DFT results

HSE06 gives monoclinic Mg₃CdO₄ (C2/m, #12) (constrained to the Mg₃ZnO₄ lattice) a calculated band gap of 4.59 eV.
PBEsol gives YMoO3 (Pnma) (-1.2% uniaxial strain along [001]) (remark: not the ground state; doubtful) an energy relative to the unstrained cell of 1.011 meV/atom and a uniaxial stress, positive in tension of -2.296 GPa.
DD-PBE0 gives orthorhombic CaMgHgF₆ (Imm2, #44) a calculated smallest direct gap of 7.542 eV.
Experiment gives ZrO2 (P21/c) a smallest direct gap of 5.3 eV (monoclinic, electron energy loss spectroscopy). r2SCAN+rVV10 gives monoclinic zirconium(IV) oxide (P2₁/c, #14) a calculated smallest direct gap of 4.199 eV.
r2SCAN predicts that tetragonal AgIr₂CuAl₄ (P4mm, #99) has a volume of 14.0 Å³ per atom.
r2SCAN predicts that BaPd2Sn (C2/m) has a volume of 26.0 Å³ per atom.
SOGGA gives InGa2AlAs4 (Pmm2) (+2.4% biaxial strain in the (100) plane) a lowest optical phonon at the zone centre (negative if imaginary) of 51.22 cm⁻¹.
r2SCAN predicts that La2LuSnN (P4/mmm) has a resistivity times mean free path, ρλ (along c) of 14.60 10⁻¹⁶ Ω m².